Computed values

spinel tin nitride [Fd-3m] by HSEsol → energy of formation 0.11 eV per atom
molybdenum borocarbide (Mo<sub>2</sub>BC) [Cmcm] by r²SCAN+D3 → energy of formation -0.30 eV per atom
CsCl-type AlIr by revTPSS → energy of formation -0.92 eV per atom [expt.: formation enthalpy -185 kJ/mol (give or take 0.018, by direct synthesis calorimetry)]
USi2 [I41/amd] by LDA → energy of formation -0.27 eV per atom [expt.: formation enthalpy -131 kJ/mol (direct-reaction calorimetry)]
Hg<sub>3</sub>Se<sub>4</sub>Tl<sub>2</sub> [C2/c] by r²SCANh → energy of formation -0.37 eV per atom
CeOs<sub>4</sub>P<sub>12</sub> [Im-3] by r²SCANh → energy of formation -0.76 eV per atom
cubic nickel chromite by r²SCAN+D4 → energy of formation -2.10 eV per atom [expt.: formation enthalpy -1375.7 kJ/mol (cubic, 298 K)]
BaNd<sub>2</sub>O<sub>10</sub>Ti<sub>3</sub> [P2<sub>1</sub>/m] by r²SCAN0 (remark: it relaxed far from the starting structure) → energy of formation -3.62 eV per atom